We ran DFT (r2SCAN) on Al<sub>3</sub>Cu<sub>2</sub> (C2/m) and found that its lattice constant a is 4.669 Å, its lattice constant b is 13.19 Å, its lattice constant c is 2.796 Å, its density is 5.015 g/cm³, its mean distance to the nearest neighbour is 2.531 Å and its mean distance from Cu to its 12 nearest neighbours is 2.660 Å.
We ran DFT (r2SCAN) on the Mn<sub>Ta</sub> defect in tantalum phosphide (TaP) (I4<sub>1</sub>md) (10% Mn doping) and found that its lattice constant a is 3.317 Å, its lattice constant c is 11.38 Å, its mean distance from the doped site to its 6 nearest neighbours is 2.511 Å and its change in volume per atom is -0.579 %.
We ran DFT (r2SCAN) on a 2D sheet of Ga<sub>2</sub>STe and found that its lattice constant a is 3.855 Å and its height between the outermost atoms is 4.738 Å.
We ran DFT-PBEsol on EuCo2P2 (I4/mmm, #139) and found that its lattice constant a is 3.804 Å and its lattice constant c is 9.669 Å. Experiment gives EuCo2P2 (I4/mmm) a = 3.76, c = 11.337 Å (ThCr2Si2-type tetragonal, 300 K, powder XRD).
We ran DFT-PBEsol on SeTeZn<sub>2</sub> (I-42d) and found that its lattice constant a is 5.855 Å, its lattice constant c is 11.69 Å, its density is 5.590 g/cm³, its mean distance to the nearest neighbour is 2.497 Å and its mean distance from Se to its 4 nearest neighbours is 2.457 Å.
We ran DFT (r2SCAN) on Ru substituting for Cd in Cd2SnO4 (Pbam) (1 in 8) and found that its lattice constant a is 5.577 Å, its lattice constant b is 9.995 Å, its lattice constant c is 3.200 Å, its mean distance from the doped site to its 6 nearest neighbours is 2.187 Å and its change in volume per atom is 0.429 %.
We ran DFT (r2SCAN) on the As<sub>Te</sub> defect in CsRbSeTe (P3m1) (1/9 substitution) and found that its lattice constant a is 5.749 Å, its lattice constant c is 6.472 Å, its mean distance from the doped site to its nearest neighbour is 2.391 Å and its change in volume per atom is -0.574 %.
We ran DFT (r2SCAN) on Ba<sub>2</sub>In<sub>3</sub>MgPd<sub>4</sub> (P-4m2) and found that its lattice constant a is 4.798 Å and its lattice constant c is 10.67 Å.
We ran hybrid DFT (HSE06) on O<sub>8</sub>Sr<sub>2</sub>Zr<sub>3</sub> (C2/m) and found that its lattice constant a is 11.85 Å, its lattice constant b is 6.561 Å, its lattice constant c is 5.481 Å, its density is 4.808 g/cm³, its mean distance to the nearest neighbour is 2.133 Å and its β of the conventional cell is 110.8 °.
When the Te<sub>As</sub> defect (6-fold site) in tungsten diarsenide (WAs<sub>2</sub>) (C2/m) (1/24 substitution) is calculated with DFT (r2SCAN), the lattice constant a is 9.142 Å, the lattice constant b is 3.378 Å, the lattice constant c is 7.717 Å, the mean distance from the doped site to its 6 nearest neighbours is 2.740 Å and the change in volume per atom is 1.595 %.
We ran DFT (r2SCAN) on the Sc<sub>Ta</sub> defect in Ni<sub>5</sub>Ta (Cmmm) (1/6 substitution) and found that its lattice constant a is 3.599 Å, its lattice constant b is 10.62 Å, its lattice constant c is 3.616 Å, its mean distance from the doped site to its 12 nearest neighbours is 2.579 Å and its change in volume per atom is 0.257 %.
We ran DFT (r2SCAN) on the Sn<sub>Pd</sub> defect in B20 AlPd (1/32 substitution) and found that its lattice constant a is 4.884 Å, its mean distance from the doped site to its 13 nearest neighbours is 2.881 Å and its change in volume per atom is 1.178 %.
When the Ge<sub>As</sub> defect (site 1 of 3) in As<sub>6</sub>Ga<sub>7</sub>Sb (Cm) (1/12 substitution) is calculated with DFT (r2SCAN), the lattice constant a is 7.034 Å, the lattice constant b is 28.44 Å, the lattice constant c is 4.048 Å, the mean distance from the doped site to its 4 nearest neighbours is 2.431 Å and the change in volume per atom is 0.079 %.
We ran hybrid DFT (HSE06) on As<sub>4</sub>Hf<sub>2</sub>Ni<sub>4</sub>Zr (I-42m) and found that its lattice constant a is 5.756 Å, its lattice constant c is 11.38 Å, its density is 8.655 g/cm³, its mean distance to the nearest neighbour is 2.457 Å and its mean distance from Ni to its 7 nearest neighbours is 2.487 Å.
We ran DFT (r2SCAN) on the Mo<sub>Sc</sub> defect (11-fold site) in RuSc<sub>6</sub>Te<sub>2</sub> (P31m) (1/18 substitution) and found that its lattice constant a is 7.677 Å, its lattice constant c is 3.813 Å, its mean distance from the doped site to its 11 nearest neighbours is 3.133 Å and its change in volume per atom is -2.038 %.
We ran r2SCAN+rVV10 on vanadium substituting for Mo (site 2 of 3) in Mo<sub>3</sub>S<sub>2</sub>Se<sub>6</sub>W (Pm) (1/6 substitution) and found that its lattice constant a is 5.665 Å, its lattice constant b is 3.276 Å, its lattice constant c is 12.88 Å, its mean distance from the doped site to its 6 nearest neighbours is 2.472 Å and its change in volume per atom is -0.618 %.
We ran DFT (r2SCAN) on Bi substituting for Sn (site 2 of 4) in Au6CuInSn8 (P-3m1) (1 in 24) and found that its lattice constant a is 4.282 Å, its lattice constant c is 23.84 Å, its mean distance from the doped site to its 6 nearest neighbours is 2.957 Å and its change in volume per atom is 0.533 %.
We ran DFT (r2SCAN) on Cd<sub>3</sub>S<sub>7</sub>Zn<sub>4</sub> (Cm) and found that its lattice constant a is 13.05 Å, its lattice constant b is 3.933 Å and its lattice constant c is 12.00 Å.
We ran DFT (r2SCAN) on La2Pd4As3Te (P-4m2) and found that its lattice constant a is 4.485 Å and its lattice constant c is 10.32 Å.
When the Ge<sub>Fe</sub> defect in cubic perovskite strontium ferrate(IV) (Pm-3m) (25% Ge doping) is calculated with DFT (r2SCAN), the lattice constant a is 3.829 Å, the mean distance from the doped site to its 6 nearest neighbours is 1.898 Å and the change in volume per atom is 0.179 %.
We ran DFT (r2SCAN) on Pd substituting for Cu (site 1 of 3) in Zr2NiCu3Si4 (P-4m2) (1 in 12) and found that its lattice constant a is 3.756 Å, its lattice constant c is 10.04 Å, its mean distance from the doped site to its 4 nearest neighbours is 2.325 Å and its change in volume per atom is 0.817 %.
We ran DFT (r2SCAN) on the Cu<sub>Mg</sub> defect (site 1 of 3) in Ga<sub>2</sub>Mg<sub>3</sub>O<sub>8</sub>Sn (Cm) (1/6 substitution) and found that its lattice constant a is 16.83 Å, its lattice constant b is 3.290 Å, its lattice constant c is 5.663 Å, its mean distance from the doped site to its 4 nearest neighbours is 1.988 Å and its change in volume per atom is -0.219 %.
When Ni<sub>4</sub>Pd<sub>4</sub>Pt (I4/mmm) is calculated with DFT (r2SCAN), the lattice constant a is 8.073 Å and the lattice constant c is 3.658 Å.
We ran hybrid DFT (HSE06) on BeS<sub>2</sub>Se<sub>2</sub>Zn<sub>3</sub> (R3m) and found that its lattice constant a is 3.837 Å, its lattice constant c is 37.67 Å, its density is 4.431 g/cm³, its mean distance to the nearest neighbour is 2.293 Å and its shortest distance between two atoms is 2.084 Å.
We ran DFT (r2SCAN) on the I<sub>Te</sub> defect in Ag<sub>2</sub>CdSnTe<sub>4</sub> (I-42m) (1/16 substitution) and found that its lattice constant a is 6.543 Å, its lattice constant c is 12.90 Å, its mean distance from the doped site to its 4 nearest neighbours is 3.066 Å and its change in volume per atom is 1.474 %.
When the Br<sub>Te</sub> defect (site 2 of 2) in scandium monotelluride (ScTe) (P6<sub>3</sub>/mmc) (1/16 substitution) is calculated with DFT (r2SCAN), the lattice constant a is 4.133 Å, the lattice constant c is 13.74 Å, the mean distance from the doped site to its 6 nearest neighbours is 3.158 Å and the change in volume per atom is 0.003 %.
When the Na<sub>Ca</sub> defect in 6R-calcium disilicide (R-3m) (1/8 substitution) is calculated with DFT (r2SCAN), the lattice constant a is 3.850 Å, the lattice constant c is 30.77 Å, the mean distance from the doped site to its 7 nearest neighbours is 3.071 Å and the change in volume per atom is 0.432 %.
When Sn substituting for Sb in Ga3PAsSb (P21) (1 in 8) is calculated with DFT (r2SCAN), the lattice constant a is 4.006 Å, the lattice constant b is 6.702 Å, the lattice constant c is 10.78 Å, the mean distance from the doped site to its 4 nearest neighbours is 2.592 Å and the change in volume per atom is -0.076 %.
We ran DFT (r2SCAN) on the Zn<sub>In</sub> defect in Cd<sub>3</sub>InO<sub>6</sub>Sc (R3m) (1/4 substitution) and found that its lattice constant a is 3.479 Å, its lattice constant c is 45.67 Å, its mean distance from the doped site to its 6 nearest neighbours is 2.231 Å and its change in volume per atom is -0.845 %.
When the Ba<sub>Rb</sub> defect in CN<sub>5</sub>O<sub>2</sub>Rb (P1) (1/4 substitution) is calculated with DFT (r2SCAN), the lattice constant a is 5.076 Å, the lattice constant b is 6.280 Å, the lattice constant c is 9.008 Å, the mean distance from the doped site to its 8 nearest neighbours is 2.918 Å and the change in volume per atom is -3.064 %.
When the B<sub>C</sub> defect in AlC<sub>2</sub>HfTa<sub>2</sub> (P6<sub>3</sub>/mmc) (1/16 substitution) is calculated with DFT (r2SCAN), the lattice constant a is 3.154 Å, the lattice constant c is 19.17 Å, the mean distance from the doped site to its 6 nearest neighbours is 2.260 Å and the change in volume per atom is 0.469 %.
When the Mn<sub>Mo</sub> defect in D019 Ir<sub>3</sub>Mo (1/6 substitution) is calculated with DFT-PBEsol, the lattice constant a is 5.467 Å, the lattice constant c is 4.365 Å, the mean distance from the doped site to its 12 nearest neighbours is 2.717 Å and the change in volume per atom is -0.602 %.